Simulation summary

GGA-PBEsol gives Ag2ZnBr2I2 (P1) a volume of 31.2 Å³/atom.
HSE06 hybrid DFT predicts that AgAlTe2 (Pna21) has a volume of 30.9 Å³/atom. Experiment gives AgAlTe2 (I-42d) a volume of 29.31 Å³/atom (diffraction).
mBEEF predicts that ordered Sn0.5Ge0.5Se0.5Te0.5 (R3m) has a volume of 27.2 Å³/atom.
PET-OMat-S (machine-learned potential) predicts that Ru2IrCo3Ni2 (Pmmm) has a volume of 12.1 Å³/atom.
GGA-PBEsol predicts that PdNi5B2 (Immm) has a volume of 10.0 Å³/atom.
TM predicts that Ru3PtAl4 (R-3m) has a volume of 13.3 Å³/atom.
DFT-LDA gives C8H6I4 (P-1) (6 GPa) a volume of 12.6 Å³/atom.
r2SCAN+D3(BJ) gives VSe5 (Cmcm) (AFM stacking of FM (001) layers) a volume of 23.7 Å³/atom.
optPBE-vdW gives Mg2Ga2O2Se3 (P-3m1) a volume of 19.3 Å³/atom.
PET-OMat-S (machine-learned potential) gives α-Pt2Si ([110] axis strained uniaxially by +1%) a volume of 15.8 Å³/atom. In experiments on unstrained Pt2Si (I4/mmm), the volume is 15.49 Å³/atom (diffraction).
GGA-PBEsol predicts that CdInSbSe (R3m) has a volume of 31.6 Å³/atom.
r2SCAN+rVV10 predicts that TiSn2Pt2Se10 (P3m1) ([1-100] axis strained uniaxially by -1.2%) has a volume of 23.4 Å³/atom.
LAK gives NbIrGa5 (P4/mmm) (15 GPa) a volume of 15.4 Å³/atom.
r2SCAN meta-GGA predicts that TiWCo2Si4 (P2/m) has a volume of 13.0 Å³/atom.
DFT-LDA gives YPd2Ge2 (I4/mmm) a volume of 17.3 Å³/atom.
MACE-MPA-0 (machine-learned potential) predicts that Na2CoNiO4 (C2/m) has a volume of 10.2 Å³/atom.